| formula | space group | case | theory | remark | top optical phonon [cm⁻¹] | experiment |
|---|---|---|---|---|---|---|
| rhombohedral Ca<sub>2</sub>BiBr | R-3m, #166 | +2% uniaxial strain along [0001] | DFT (LDA) | without LO-TO splitting | 212 | - |
| hexagonal Zr<sub>2</sub>N<sub>2</sub>Te | P6<sub>3</sub>/mmc, #194 | -1% biaxial strain in the (0001) plane | DFT-HSE06 | without LO-TO splitting | 614 | - |
| rhombohedral InGa<sub>2</sub>BP<sub>4</sub> | R3m, #160 | +0.5% biaxial strain in the (0001) plane | DFT-PBEsol | without LO-TO splitting | 708 | - |
| MgSc2ZrO6 | R3 | - | rigid-ion Morse (force field) | without LO-TO splitting | 788 | - |
| tetragonal Mo<sub>2</sub>RuCu | P4mm, #99 | - | PET-OMAD-S (machine-learned potential) | without LO-TO splitting | 223 | - |
| TiAl3-type Pd3In | I4/mmm | at 5 GPa | PET-OMat-S (machine-learned potential) | without LO-TO splitting | 207 | - |
| trigonal MgCd<sub>3</sub>S<sub>3</sub>Se | P3m1, #156 | +1.2% biaxial strain in the (0001) plane | DFT-PBEsol | without LO-TO splitting | 308 | - |
| Sc4LiCu | Cmmm | - | DFT-PBEsol | without LO-TO splitting | 383 | - |
| monoclinic GePbSi<sub>2</sub>C<sub>3</sub>Sn | Cm, #8 | - | DFT-PBEsol | without LO-TO splitting | 732 | - |
| rhombohedral Sc<sub>2</sub>Co<sub>3</sub>Ir | R-3m, #166 | - | DFT-HSE06 | without LO-TO splitting | 300 | - |
| orthorhombic Zr<sub>2</sub>RhP | Amm2, #38 | - | DFT-HSE06 | without LO-TO splitting | 337 | - |
| CdI2-type SiS<sub>2</sub> | - | - | HSE06+D3 | without LO-TO splitting | 595 | SiS2 (bulk chain structure of edge-sharing tetrahedra, Ibam): highest zone-centre phonon 630 cm⁻¹ (Raman) |
| AgGaTe2 | I-42d | +3% biaxial strain in the (110) plane | rev-vdW-DF2 | without LO-TO splitting | 194 | - |
| orthorhombic C<sub>3</sub>S<sub>2</sub> | Cmce, #64 | at 2 GPa | r2SCAN+D3(BJ) | without LO-TO splitting | 2199 | - |
| hexagonal GeO | P6<sub>3</sub>mc, #186 | - | vdW-DF2 | without LO-TO splitting | 568 | - |
| rhombohedral Sr<sub>2</sub>PdCu | R3m, #160 | -1% biaxial strain in the (11-20) plane | DFT-PBEsol | without LO-TO splitting | 204 | - |